Within MACE-MPA-0 (machine-learned potential), Cs2SnI6 (Fm-3m) is found to have a G_VRH of 3.32 GPa, a polycrystalline Young's modulus (Hill) of 8.88 GPa, a single-crystal elastic constant C11 of 11.88 GPa, a single-crystal elastic constant C12 of 7.67 GPa and a single-crystal elastic constant C44 of 4.51 GPa.
Within PBE, tetragonal calcium lead sulfide (CaPbS2) (P4/mmm, tetragonal) is found to have a single-crystal elastic constant C13 of 20.41 GPa, a single-crystal elastic constant C33 of 125.2 GPa, a single-crystal elastic constant C44 of 21.96 GPa, a VRH Poisson's ratio of 0.255, a longitudinal sound velocity v_l (polycrystalline) of 4.384 km/s and a transverse wave speed c_T in a polycrystalline solid of 2.515 km/s.
Within PBE, wurtzite aluminum arsenide (P63mc, hexagonal) ((0001) plane strained biaxially by +3%) (remark: doubtful) is found to have a static ε_r of 12.2. In the lab, unstrained AlAs (zincblende, F-43m) shows a static permittivity of 10.1 (298 K).
rhodochrosite (MnCO3) (R-3c) was studied in SCAN, where its magnetic moment per atom equals 0.00 μB/atom.
Within PBEsol, trigonal titanium platinum sulfide (TiPtS4) (P-3m1, trigonal) (remark: doubtful: it includes the strain energy of another functional's geometry) is found to have an E_form of -0.89 eV/atom.
ZrWC (Ima2) was studied in PBE, where its density of states N(E) averaged over approximately E_F ± 0.2 eV equals 0.465 states/eV per atom.
Within r2SCAN, rhombohedral intermetallic Li3Al2 (R-3m, rhombohedral) ((11-20) plane strained biaxially by +3.6%) (remark: doubtful) is found to have a c of 14.63 Å. When unstrained Li3Al2 (R-3m) is measured, a = 4.508, c = 14.259 Å.
monoclinic niobium titanium vanadium oxide (Nb2TiVO8) (Cm, monoclinic) (under uniaxial strain of -1.5% in the [010] direction) was studied in PBEsol, where its maximum first-shell bond length around vanadium equals 2.192 Å and its avg. transverse strain ε_T equals 0.591 %.
h-BN (P63/mmc) (+1.2% biaxial strain in the (0001) plane) was studied in r²SCAN+rVV10, where its calculated smallest direct gap equals 4.051 eV. Measurements on BN (hexagonal (layered), P63/mmc) find a smallest direct gap of 6.42 eV (film, 300 K, photocurrent excitation spectroscopy).
Within PBEsol, tetragonal niobium selenide (Nb2Se5) (I4/mmm, tetragonal) (at a pressure of 7.5 GPa) is found to have a density of states N(E) averaged over approximately E_F ± 0.2 eV of 0.683 states/eV per atom.
Within LDA, monoclinic strontium ruthenium tin oxide (Sr2RuSnO6) (C2/m, monoclinic) (+2% (100) biaxial strain, out-of-plane dimension fixed) is found to have a density of states N(E) averaged over approximately E_F ± 0.2 eV of 0.500 states/eV per atom, a spin polarization near the Fermi level of -97.18 % and a max. atomic spin moment m_s of 1.327 Bohr magnetons.
Within r2SCAN, tetragonal ordered Hf0.5Zr0.5O2 (P-4m2, tetragonal) (under uniaxial strain of +1.6% in the [110] direction) is found to have an average electron effective mass of 0.89 mₑ.
monoclinic ordered CoNiGe0.5Si1.5 (Pm, monoclinic) ((001) plane strained biaxially by +2.4%) was studied in PBE, where its a equals 5.397 Å, its unit cell dimension b equals 3.294 Å, its c equals 5.722 Å, its mass per unit volume equals 6.402 g/cm^3, its ⟨d_NN⟩ equals 2.313 Å and its minimum distance from Si to its nearest neighbors equals 2.286 Å.
Within PBE, a 2D form of GeBiSbTe4 is found to have an a of 4.306 Å, a ⟨d_NN⟩ of 3.010 Å, a thickness d from the bottommost to the topmost atom of 11.25 Å, a minimum distance from Sb to its nearest neighbors of 3.026 Å and a maximum first-shell bond length around antimony of 3.195 Å.
GaAs (gallium arsenide) was studied in r2SCAN, where its E_form equals -0.46 eV/atom. As measured, GaAs (F-43m) has a formation enthalpy of -74.1 kJ/mol (zincblende, 298.15 K).
Within r2SCAN, cubic SrTiO3 (Pm-3m) (-0.75% biaxial strain in the (001) plane) is found to have a calculated smallest direct gap of 2.653 eV. Measurements on unstrained SrTiO3 (cubic perovskite, Pm-3m) find a smallest direct gap of 3.75 eV (Γ-Γ).